Calculations on hexagonal Cd3 Zn1 [P6₃/mmc, #194] with r2SCAN+rVV10 yield a volume of 19.8 Å3/atom.

With r2SCAN, we obtain for GaTe [P63/mmc] a volume of 31.9 Å3/atom. Experimentally, GaTe (C2/m) has a volume of 29.94 Å³/atom (diffraction).

With r2SCAN, we obtain for CaHf7S12 [C2/m] a volume of 21.4 Å3/atom.

Calculations on tetragonal Gd1 N4 P1 Si1 [I4̄, #82] with r2SCAN yield a volume of 12.2 Å3/atom.

Calculations on orthorhombic Ag2 S3 Si1 [Cmc2₁, #36] with r2SCAN+rVV10 yield a volume of 20.9 Å3/atom.

With HSE06, we obtain for monoclinic Mg1 Na2 Si1 Te4 [Pc, #7] a volume of 35.7 Å3/atom.

With r2SCAN, we obtain for Cr2Be3Si [P4332] a volume of 9.9 Å3/atom.

With r2SCAN, we obtain for Sn2Cl3F5 [C2/c] a volume of 24.9 Å3/atom.

With r2SCAN+rVV10, we obtain for YAl3C3 [Pnma] a volume of 12.5 Å3/atom.

Calculations on orthorhombic S3 Se1 Si8 Zr12 [Pmm2, #25] with r2SCAN yield a volume of 17.9 Å3/atom.

Calculations on Ag2Te2Se [R-3m] with r2SCAN+rVV10 yield a volume of 25.8 Å3/atom.

With r2SCAN+rVV10, we obtain for HgCd3Te4 [P-43m] a volume of 34.6 Å3/atom.

Calculations on triclinic As1 K1 Re1 Te7 W5 [P1, #1] with r2SCAN yield a volume of 25.9 Å3/atom.

Calculations on trigonal As2 Cd2 Sr1 [P3̄m1, #164] with r2SCAN+rVV10 yield a volume of 25.4 Å3/atom.

With r2SCAN, we obtain for tetragonal Mn1 Pd4 [I4/m, #87] a volume of 14.9 Å3/atom.

Calculations on monoclinic Ga33 O47 [Pm, #6] with r2SCAN yield a volume of 10.9 Å3/atom.

With r2SCAN, we obtain for tetragonal Ge10 Si9 W10 [I4/mmm, #139] a volume of 15.0 Å3/atom.

With HSE06, we obtain for monoclinic Hf2 O6 Zr1 [P2₁/c, #14] a volume of 11.6 Å3/atom.

With r2SCAN, we obtain for orthorhombic Ca1 Ge6 Ni35 Zn22 [Cmmm, #65] a volume of 11.8 Å3/atom.

With r2SCAN, we obtain for Ni3Ti-type HfPt₃ a volume of 16.1 Å3/atom. When HfPt3 (P63/mmc) is measured, the volume is 15.83 Å³/atom (diffraction).

With r2SCAN, we obtain for tetragonal Al1 Ca1 Pd4 [P4/mmm, #123] a volume of 16.1 Å3/atom.

With r2SCAN, we obtain for ZrNbNi6 [Pmm2] a volume of 12.4 Å3/atom.

Calculations on orthorhombic Cu2 O5 Y2 [Pna2₁, #33] with r2SCAN+U yield a volume of 13.1 Å3/atom. As measured, Cu2 O5 Y2 (Pna21) has a volume of 13.07 Å³/atom (diffraction).

Calculations on triclinic Au1 Mn1 Pd1 [P1, #1] with r2SCAN yield a volume of 15.9 Å3/atom.

Calculations on RbGaTe2 [C2/c] with r2SCAN+rVV10 yield a volume of 36.8 Å3/atom.

Calculations on tetragonal Lu2 Ru1 [I4/mmm, #139] with r2SCAN yield a volume of 22.8 Å3/atom.

Calculations on rhombohedral Ca1 S2 Sc1 [R3̄m, #166] with PBEsol yield a volume of 19.2 Å3/atom.

Calculations on orthorhombic B6 Li1 [Cmmm, #65] with r2SCAN yield a volume of 7.4 Å3/atom.

With HSE06, we obtain for orthorhombic Ga2 Ge1 O5 [Pnnm, #58] a volume of 12.3 Å3/atom.

Calculations on Li2CaTiO4 [P3121] with r2SCAN yield a volume of 11.8 Å3/atom.

With r2SCAN+U+rVV10, we obtain for rhombohedral Co3 O6 Te1 [R3, #146] a volume of 10.7 Å3/atom. As measured, Co3 O6 Te1 (C2/c) has a volume of 11.28 Å³/atom (292 K, diffraction).

With r2SCAN+rVV10, we obtain for Al5As3S3 [P21] a volume of 22.6 Å3/atom.